Crystal; Symmetry; Case; Method; Result; measured
CeSc3In4(BO3)8; R-3, No. 148; neutral vacant O site (VO), under oxygen-rich conditions; DFT-HSE06; defect formation enthalpy ΔHf 5.24 eV; -
Rb4Sc3O6; P-62m, No. 189; -; r2SCAN+rVV10; "shear modulus 14 GPa; Young's modulus E 36 GPa"; -
NiP(010) surface; Pbca, No. 61; spin-restricted; DFT-r2SCAN; work function φ 5.19 eV; -
Sr2MnSi2O7; P-42_1m, No. 113; -; r2SCAN+U; volume 14.2 Å³ per atom; volume = 14.21 Å³/atom (293 K, diffraction)
cubic perovskite LiBaF3; -; -; DFT-r2SCAN; theoretical band gap 7.40 eV; optical gap = 10.08 eV (single crystal, VUV absorption edge)
Hf3Te4; P6_3/m, No. 176; -; r2SCAN+rVV10; B0 56 GPa; -
K3Ca12Bi4Se3Br9; Pm-3n; (110) surface; DFT-r2SCAN; surface energy γ 0.44 J/m²; -
Mn2C; Pnnm; (110) surface, slab: large; RPBE; Ead of H using RPBE -0.76 eV; -